Calculated properties

Calculations on ordered Ga0.5Al0.5P [P-4m2, tetragonal] (biaxially strained by +2.4% in the (110) plane) with PBEsol on HSE06 bands + SOC yield a μ_n (directional avg., T = 300 K) of 347.6 cm² V⁻¹ s⁻¹, an electron mobility (strain-plane average, 300 K) of 455.1 cm² V⁻¹ s⁻¹, a directionally averaged hole mobility at 300 K of 371.2 cm² V⁻¹ s⁻¹, an in-plane averaged hole mobility μ_h (strained plane, T = 300 K) of 307.0 cm² V⁻¹ s⁻¹ and a hole mobility μ_h normal to the plane of strain at 300 K of 499.5 cm² V⁻¹ s⁻¹.
With PBEsol on HSE06 bands + SOC, we obtain for zinc-blende GaAs [F-43m] (+1.5% biaxial strain in the (001) plane) a μ_n (directional avg., T = 300 K) of 10050 cm² V⁻¹ s⁻¹, an electron mobility (strain-plane average, 300 K) of 9797 cm² V⁻¹ s⁻¹, an electron mobility perpendicular to the strained plane at 300 K of 10550 cm² V⁻¹ s⁻¹, a directionally averaged hole mobility at 300 K of 797.5 cm² V⁻¹ s⁻¹, an in-plane averaged hole mobility μ_h (strained plane, T = 300 K) of 578.1 cm² V⁻¹ s⁻¹ and a hole mobility μ_h normal to the plane of strain at 300 K of 1236 cm² V⁻¹ s⁻¹. In the lab, unstrained GaAs (F-43m) shows a hole mobility of 400 cm²/(V s) (low field). In the lab, unstrained GaAs (cubic, F-43m) shows an electron mobility of 8500 cm²/(V s) (300 K).
With PBEsol on HSE06 bands + SOC, we obtain for aluminium arsenide (AlAs) (uniaxially strained by +1% along [001]) a μ_n (directional avg., T = 300 K) of 475.7 cm² V⁻¹ s⁻¹, an electron mobility along the stress direction at 300 K of 604.0 cm² V⁻¹ s⁻¹, an average electron mobility perpendicular to the stress at 300 K of 411.6 cm² V⁻¹ s⁻¹, a directionally averaged hole mobility at 300 K of 208.5 cm² V⁻¹ s⁻¹, a 300 K mobility of holes in the loading direction of 180.1 cm² V⁻¹ s⁻¹ and a mean hole mobility transverse to the applied stress at 300 K of 222.7 cm² V⁻¹ s⁻¹. As measured, unstrained AlAs (F-43m) has an electron mobility of 294 cm²/(V s) (295 K, Hall mobility). As measured, unstrained AlAs (zincblende, F-43m) has a hole mobility of 200 cm²/(V s) (300 K, intrinsic).
Calculations on AlBaGeH [P3m1, trigonal] (biaxially strained by +2% in the (0001) plane) with PBEsol on HSE06 bands + SOC yield a μ_n (directional avg., T = 300 K) of 139.8 cm² V⁻¹ s⁻¹, an electron mobility (strain-plane average, 300 K) of 187.4 cm² V⁻¹ s⁻¹, an electron mobility perpendicular to the strained plane at 300 K of 44.59 cm² V⁻¹ s⁻¹, a directionally averaged hole mobility at 300 K of 157.2 cm² V⁻¹ s⁻¹, an in-plane averaged hole mobility μ_h (strained plane, T = 300 K) of 195.5 cm² V⁻¹ s⁻¹ and a hole mobility μ_h normal to the plane of strain at 300 K of 80.61 cm² V⁻¹ s⁻¹.
Calculations on cubic cadmium monosulfide [F-43m, cubic] with PBEsol on HSE06 bands + SOC yield a μ_n (directional avg., T = 300 K) of 384.9 cm² V⁻¹ s⁻¹ and a directionally averaged hole mobility at 300 K of 29.43 cm² V⁻¹ s⁻¹. In experiments on it, the electron mobility is 20 cm²/(V s) (sphalerite). In experiments on CdS (wurtzite, P63mc), the hole mobility is 50 cm²/(V s) (300 K).
With PBEsol on HSE06 bands + SOC, we obtain for PtZrGe [F-43m, cubic] (uniaxially strained by -3% along [110]) a μ_n (directional avg., T = 300 K) of 60.55 cm² V⁻¹ s⁻¹, an electron mobility along the stress direction at 300 K of 50.99 cm² V⁻¹ s⁻¹, an average electron mobility perpendicular to the stress at 300 K of 65.32 cm² V⁻¹ s⁻¹, a directionally averaged hole mobility at 300 K of 361.5 cm² V⁻¹ s⁻¹, a 300 K mobility of holes in the loading direction of 598.6 cm² V⁻¹ s⁻¹ and a mean hole mobility transverse to the applied stress at 300 K of 242.9 cm² V⁻¹ s⁻¹.
Calculations on MgZnO2 [P3m1] (+1% biaxial strain in the (0001) plane) with PBEsol on HSE06 bands + SOC yield a μ_n (directional avg., T = 300 K) of 174.7 cm² V⁻¹ s⁻¹, an electron mobility (strain-plane average, 300 K) of 201.2 cm² V⁻¹ s⁻¹ and an electron mobility perpendicular to the strained plane at 300 K of 121.7 cm² V⁻¹ s⁻¹.
Calculations on AlSb [F-43m] (-3% uniaxial strain along [110]) with PBEsol on HSE06 bands + SOC yield a μ_n (directional avg., T = 300 K) of 405.0 cm² V⁻¹ s⁻¹, an electron mobility along the stress direction at 300 K of 330.5 cm² V⁻¹ s⁻¹, an average electron mobility perpendicular to the stress at 300 K of 442.2 cm² V⁻¹ s⁻¹, a directionally averaged hole mobility at 300 K of 1056 cm² V⁻¹ s⁻¹, a 300 K mobility of holes in the loading direction of 2020 cm² V⁻¹ s⁻¹ and a mean hole mobility transverse to the applied stress at 300 K of 574.3 cm² V⁻¹ s⁻¹. Experiment gives unstrained AlSb (ZnS type, F-43m) a hole mobility of 420 cm²/(V s). Experiment gives unstrained AlSb (cubic, F-43m) an electron mobility of 200 cm²/(V s) (300 K).
Calculations on wurtzite ZnS [P63mc] (+2% biaxial strain in the (0001) plane) with PBEsol on HSE06 bands + SOC yield a μ_n (directional avg., T = 300 K) of 419.4 cm² V⁻¹ s⁻¹, an electron mobility (strain-plane average, 300 K) of 422.1 cm² V⁻¹ s⁻¹, an electron mobility perpendicular to the strained plane at 300 K of 414.0 cm² V⁻¹ s⁻¹, a directionally averaged hole mobility at 300 K of 53.53 cm² V⁻¹ s⁻¹, an in-plane averaged hole mobility μ_h (strained plane, T = 300 K) of 34.61 cm² V⁻¹ s⁻¹ and a hole mobility μ_h normal to the plane of strain at 300 K of 91.36 cm² V⁻¹ s⁻¹. Measurements on unstrained ZnS (phase not stated) find a hole mobility of 10 cm²/(V s) (300 K, high-purity). Measurements on unstrained ZnS (sphalerite, F-43m) find an electron mobility of 180 cm²/(V s) (298 K).
With PBEsol on HSE06 bands + SOC, we obtain for α-alane (aluminum trihydride) (external pressure of 5 GPa) a μ_n (directional avg., T = 300 K) of 524.0 cm² V⁻¹ s⁻¹, a μ_n (⊥ c, T = 300 K) of 322.8 cm² V⁻¹ s⁻¹, a μ_e along c at 300 K of 926.5 cm² V⁻¹ s⁻¹, a directionally averaged hole mobility at 300 K of 63.04 cm² V⁻¹ s⁻¹, a hole mobility in the ab plane at 300 K of 62.20 cm² V⁻¹ s⁻¹ and a c-axis hole mobility at 300 K of 64.73 cm² V⁻¹ s⁻¹.
Calculations on boron nitride (BN) [F-43m, cubic] with PBEsol on HSE06 bands + SOC yield a μ_n (directional avg., T = 300 K) of 1053 cm² V⁻¹ s⁻¹ and a directionally averaged hole mobility at 300 K of 322.3 cm² V⁻¹ s⁻¹. In the lab, it shows an electron mobility of 200 cm²/(V s) (cubic, 300 K) and a hole mobility of 500 cm²/(V s) (cubic, 300 K).
With PBEsol on HSE06 bands + SOC, we obtain for cubic diamond (carbon) a μ_n (directional avg., T = 300 K) of 1857 cm² V⁻¹ s⁻¹ and a directionally averaged hole mobility at 300 K of 2588 cm² V⁻¹ s⁻¹. Experimentally, it has an electron mobility of 1800 cm²/(V s) (diamond, 298 K) and a hole mobility of 1600 cm²/(V s) (diamond, undoped bulk).
Calculations on NaSbSe2 [R-3m, rhombohedral] with PBEsol on HSE06 bands + SOC yield a μ_n (directional avg., T = 300 K) of 184.1 cm² V⁻¹ s⁻¹, a μ_n (⊥ c, T = 300 K) of 242.8 cm² V⁻¹ s⁻¹ and a μ_e along c at 300 K of 66.46 cm² V⁻¹ s⁻¹.
Calculations on BeTe [F-43m] (at 2 GPa) with PBEsol on HSE06 bands + SOC yield a μ_n (directional avg., T = 300 K) of 544.5 cm² V⁻¹ s⁻¹ and a directionally averaged hole mobility at 300 K of 757.1 cm² V⁻¹ s⁻¹. Measurements on BeTe (zincblende, F-43m) at ambient pressure find a hole mobility of 20 cm²/(V s) (298 K).
With PBEsol on HSE06 bands + SOC, we obtain for zincblende cadmium(II) selenide [F-43m, cubic] (biaxially strained by +0.5% in the (001) plane) a μ_n (directional avg., T = 300 K) of 755.9 cm² V⁻¹ s⁻¹, an electron mobility (strain-plane average, 300 K) of 756.9 cm² V⁻¹ s⁻¹, an electron mobility perpendicular to the strained plane at 300 K of 754.0 cm² V⁻¹ s⁻¹, a directionally averaged hole mobility at 300 K of 51.03 cm² V⁻¹ s⁻¹, an in-plane averaged hole mobility μ_h (strained plane, T = 300 K) of 48.70 cm² V⁻¹ s⁻¹ and a hole mobility μ_h normal to the plane of strain at 300 K of 55.70 cm² V⁻¹ s⁻¹. Experimentally, unstrained CdSe (zincblende, F-43m) has a hole mobility of 10 cm²/(V s) (intrinsic). Experimentally, unstrained CdSe (β, F-43m) has an electron mobility of 500 cm²/(V s) (single crystal, 300 K, largest measured, nearly pure).
Calculations on wurtzite aluminum monophosphide with PBEsol on HSE06 bands + SOC yield a μ_n (directional avg., T = 300 K) of 306.8 cm² V⁻¹ s⁻¹, a μ_n (⊥ c, T = 300 K) of 398.1 cm² V⁻¹ s⁻¹, a μ_e along c at 300 K of 124.0 cm² V⁻¹ s⁻¹, a directionally averaged hole mobility at 300 K of 99.59 cm² V⁻¹ s⁻¹, a hole mobility in the ab plane at 300 K of 110.4 cm² V⁻¹ s⁻¹ and a c-axis hole mobility at 300 K of 77.97 cm² V⁻¹ s⁻¹. When AlP (phase not stated) is measured, the electron mobility is 80 cm²/(V s) (300 K, Hall mobility, relatively pure samples). When AlP (zincblende, F-43m) is measured, the electron mobility is 80 cm²/(V s) (300 K, high purity).
With PBEsol on HSE06 bands + SOC, we obtain for YKS2 [R-3m, rhombohedral] (biaxially strained by +0.75% in the (0001) plane) a μ_n (directional avg., T = 300 K) of 33.77 cm² V⁻¹ s⁻¹, an electron mobility (strain-plane average, 300 K) of 36.94 cm² V⁻¹ s⁻¹ and an electron mobility perpendicular to the strained plane at 300 K of 27.41 cm² V⁻¹ s⁻¹.
Calculations on rocksalt barium monoselenide [Fm-3m, cubic] (biaxially strained by -1% in the (001) plane) with PBEsol on HSE06 bands + SOC yield a μ_n (directional avg., T = 300 K) of 43.00 cm² V⁻¹ s⁻¹, an electron mobility (strain-plane average, 300 K) of 42.99 cm² V⁻¹ s⁻¹ and an electron mobility perpendicular to the strained plane at 300 K of 43.03 cm² V⁻¹ s⁻¹.
With PBEsol on HSE06 bands + SOC, we obtain for aluminium nitride (AlN) (biaxially strained by +1% in the (0001) plane) a μ_n (directional avg., T = 300 K) of 762.7 cm² V⁻¹ s⁻¹, an electron mobility (strain-plane average, 300 K) of 900.1 cm² V⁻¹ s⁻¹, an electron mobility perpendicular to the strained plane at 300 K of 488.0 cm² V⁻¹ s⁻¹, a directionally averaged hole mobility at 300 K of 77.83 cm² V⁻¹ s⁻¹, an in-plane averaged hole mobility μ_h (strained plane, T = 300 K) of 33.43 cm² V⁻¹ s⁻¹ and a hole mobility μ_h normal to the plane of strain at 300 K of 166.7 cm² V⁻¹ s⁻¹. When unstrained AlN (P63mc) is measured, the electron mobility is 426 cm²/(V s) and the hole mobility is 14 cm²/(V s) (298 K).
Calculations on AlBNP [P3m1, trigonal] (uniaxially strained by -1% along [1-100]) with PBEsol on HSE06 bands + SOC yield a μ_n (directional avg., T = 300 K) of 354.3 cm² V⁻¹ s⁻¹, an electron mobility along the stress direction at 300 K of 292.6 cm² V⁻¹ s⁻¹, an average electron mobility perpendicular to the stress at 300 K of 385.1 cm² V⁻¹ s⁻¹, a directionally averaged hole mobility at 300 K of 249.8 cm² V⁻¹ s⁻¹, a 300 K mobility of holes in the loading direction of 469.0 cm² V⁻¹ s⁻¹ and a mean hole mobility transverse to the applied stress at 300 K of 140.2 cm² V⁻¹ s⁻¹.
With PBEsol on HSE06 bands + SOC, we obtain for BaAlSiH [P3m1] a μ_n (directional avg., T = 300 K) of 124.0 cm² V⁻¹ s⁻¹, a μ_n (⊥ c, T = 300 K) of 163.1 cm² V⁻¹ s⁻¹, a μ_e along c at 300 K of 45.63 cm² V⁻¹ s⁻¹, an electron mobility along the stress direction at 300 K of 45.63 cm² V⁻¹ s⁻¹, an average electron mobility perpendicular to the stress at 300 K of 163.1 cm² V⁻¹ s⁻¹ and a directionally averaged hole mobility at 300 K of 104.6 cm² V⁻¹ s⁻¹.
With PBEsol on HSE06 bands + SOC, we obtain for 2H-carborundum (external pressure of 5 GPa) a μ_n (directional avg., T = 300 K) of 1607 cm² V⁻¹ s⁻¹, a μ_e along c at 300 K of 2096 cm² V⁻¹ s⁻¹, a directionally averaged hole mobility at 300 K of 127.3 cm² V⁻¹ s⁻¹, a hole mobility in the ab plane at 300 K of 134.1 cm² V⁻¹ s⁻¹ and a c-axis hole mobility at 300 K of 113.8 cm² V⁻¹ s⁻¹. Experiment gives SiC (4-layer polytype, P63mc) at ambient pressure an electron mobility of 900 cm²/(V s) (300 K, handbook's upper value for pure samples). Experiment gives SiC (4H, P63mc) an electron mobility of 1000 cm²/(V s) (along c, 298 K, light doping, 1e14 cm-3) and a hole mobility of 115 cm²/(V s) (298 K, undoped). Experiment gives SiC (4H, P63mc) at ambient pressure a hole mobility of 120 cm²/(V s) (in the basal plane, 298 K) and a hole mobility of 120 cm²/(V s) (along c, 298 K).
Calculations on zinc-blende GaSb [F-43m] (+1.5% biaxial strain in the (110) plane) with PBEsol on HSE06 bands + SOC yield a μ_n (directional avg., T = 300 K) of 46380 cm² V⁻¹ s⁻¹, an electron mobility (strain-plane average, 300 K) of 44650 cm² V⁻¹ s⁻¹, an electron mobility perpendicular to the strained plane at 300 K of 49830 cm² V⁻¹ s⁻¹, a directionally averaged hole mobility at 300 K of 2473 cm² V⁻¹ s⁻¹, an in-plane averaged hole mobility μ_h (strained plane, T = 300 K) of 1124 cm² V⁻¹ s⁻¹ and a hole mobility μ_h normal to the plane of strain at 300 K of 5171 cm² V⁻¹ s⁻¹. Experiment gives unstrained GaSb (F-43m) a hole mobility of 1000 cm²/(V s) (300 K, handbook's upper value for pure samples). Experiment gives unstrained GaSb (sphalerite, F-43m) an electron mobility of 4000 cm²/(V s) (298 K).
With PBEsol on HSE06 bands + SOC, we obtain for ordered Mg0.5Zn0.5S0.5Se0.5 [Pmm2, orthorhombic] (biaxially strained by +1.6% in the (010) plane) a μ_n (directional avg., T = 300 K) of 328.4 cm² V⁻¹ s⁻¹, an electron mobility (strain-plane average, 300 K) of 344.5 cm² V⁻¹ s⁻¹, an electron mobility perpendicular to the strained plane at 300 K of 296.3 cm² V⁻¹ s⁻¹, a directionally averaged hole mobility at 300 K of 36.99 cm² V⁻¹ s⁻¹, an in-plane averaged hole mobility μ_h (strained plane, T = 300 K) of 18.35 cm² V⁻¹ s⁻¹ and a hole mobility μ_h normal to the plane of strain at 300 K of 74.27 cm² V⁻¹ s⁻¹.